First-principles data

| Crystal | Space group | Case | Functional | Remark | Highest zone-center phonon frequency [cm⁻¹] | experiment |
|---|---|---|---|---|---|---|
| Co$_4$Ni | I4/mmm, #139 | - | PET-OMat-S (machine-learned potential) | without LO-TO splitting | 256 | - |
| Cd$_3$FeLu$_4$ | P4/mmm, #123 | - | GGA-PBEsol | without LO-TO splitting | 189 | - |
| InV$_5$C$_2$ | Immm, #71 | - | GGA-PBEsol | without LO-TO splitting | 646 | - |
| In$_5$AuSc | P4/mmm, #123 | - | PET-OMAD-S (machine-learned potential) | without LO-TO splitting | 167 | - |
| PdAg$_2$O$_2$ | Immm, #71 | +2% biaxial strain in the (010) plane | PET-MAD-S 1.6 (machine-learned potential) | without LO-TO splitting | 493 | - |
| CuRhO$_3$ | C2/m, #12 | - | CHGNet 0.3.0 (machine-learned potential) | without LO-TO splitting | 523 | - |
| YCd4 | Pmma | - | r²SCAN | without LO-TO splitting | 172 | - |
| Sr$_6$N$_2$BiP | Fm$\bar{3}$m, #225 | - | GGA-PBEsol | without LO-TO splitting | 407 | - |
| NiRu$_2$HfGe$_2$ | P$\bar{4}$m2, #115 | - | MACE-MPA-0 (machine-learned potential) | without LO-TO splitting | 211 | - |
| Sn$_3$In$_2$Ni$_3$ | R$\bar{3}$m, #166 | - | HISS | without LO-TO splitting | 275 | - |
| GaSr$_2$P$_2$O$_8$F$_2$ | P2$_1$/c, #14 | +0.75% biaxial strain in the (001) plane | GGA-PBEsol | without LO-TO splitting | 1041 | - |
| Hg$_2$Pb$_2$Se$_3$Te | P3m1, #156 | - | PET-OMat-S (machine-learned potential) | without LO-TO splitting | 180 | - |
| Mn2Pt3Ni5 | P4/mmm | - | MACE-MPA-0 (machine-learned potential) | without LO-TO splitting | 237 | - |
| Ga$_{12}$Zr | Fm$\bar{3}$m, #225 | - | SevenNet-0 (machine-learned potential) | without LO-TO splitting | 311 | - |
| ZnHg$_2$SnTe$_4$ | R3m, #160 | - | GGA-PBEsol | without LO-TO splitting | 170 | - |
| Pb$_2$CaBa$_3$O$_9$ | P$\bar{3}$m1, #164 | - | MACE-MPA-0 (machine-learned potential) | without LO-TO splitting | 536 | - |
| zinc-blende AlAs | - | -3% biaxial strain in the (001) plane, other dimensions held | GGA-PBEsol | without LO-TO splitting | 382 | unstrained AlAs (zinc blende, F-43m): highest zone-centre phonon 363 cm⁻¹ (Raman) |
| RuCaC | P4/nmm, #129 | - | GGA-PBEsol | without LO-TO splitting | 532 | - |
| Zn$_3$CoMg$_2$ | R$\bar{3}$m, #166 | - | GGA-PBEsol | without LO-TO splitting | 311 | - |
| CrVHf$_4$N$_4$ | Cm, #8 | - | MACE-MPA-0 (machine-learned potential) | without LO-TO splitting | 550 | - |
| InHf$_3$C | Cmcm, #63 | - | GGA-PBEsol | without LO-TO splitting | 606 | - |
| Cd$_5$SnS$_3$TeSe$_2$ | Cm, #8 | - | PET-OMat-S (machine-learned potential) | without LO-TO splitting | 225 | - |
| NaNbO3 | Pm-3m | at 2 GPa | GGA-PBEsol | without LO-TO splitting | 550 | - |
| MgSb2O6 | P-31m | - | MACE-MPA-0 (machine-learned potential) | without LO-TO splitting | 642 | - |
| NiScC$_2$ | Amm2, #38 | - | GGA-PBEsol | without LO-TO splitting | 1384 | - |
| Ta$_2$Mg$_2$O$_7$ | Fd$\bar{3}$m, #227 | - | MACE-MPA-0 (machine-learned potential) | without LO-TO splitting | 936 | - |
| Al$_5$Ag$_3$ | Cm, #8 | - | EAM (force field) | without LO-TO splitting | 288 | - |
| MnCa$_2$I$_6$ | P$\bar{3}$1m, #162 | - | rev-vdW-DF2 | without LO-TO splitting | 200 | - |
| Ga$_2$Cu$_2$Dy | I4/mmm, #139 | - | PET-OMat-S (machine-learned potential) | without LO-TO splitting | 229 | - |
| Ti$_4$SrBa$_3$O$_{10}$ | I4/mmm, #139 | - | MACE-MPA-0 (machine-learned potential) | without LO-TO splitting | 552 | - |
| C$_5$H$_9$NO$_3$S | P1, #1 | at 4.5 GPa | rVV10 | without LO-TO splitting | 3309 | C5H9NO3S (P1) at ambient pressure: highest zone-centre phonon 3390 cm⁻¹ (FTIR) |
| Y$_5$N | R$\bar{3}$m, #166 | - | GGA-PBEsol | without LO-TO splitting | 386 | - |